First-principles data

According to PBE, the (11-20) surface plane of SnGeSeTe [R3m] (8.5 Å film) has a conduction band minimum below the vacuum level of 4.02 eV.
According to LDA, a two-dimensional structure of WMoSe4 [Pmmn] (4 layers) has a conduction band minimum below the vacuum level of 4.36 eV.
At the PBE level, the (0 0 1) surface plane of diamond cubic Si [Fd-3m] (8.2 Å film, hydrogen-capped) shows a conduction band minimum below the vacuum level of 3.66 eV.
At the PBEsol level, the (110) surface of rock-salt SrSe [Fm-3m] (11.0 Å film) shows a conduction band minimum below the vacuum level of 2.39 eV. Measurements on SrSe (Fm-3m) find an electron affinity of 1.77 eV (temperature dependence of conductivity and thermionic emission).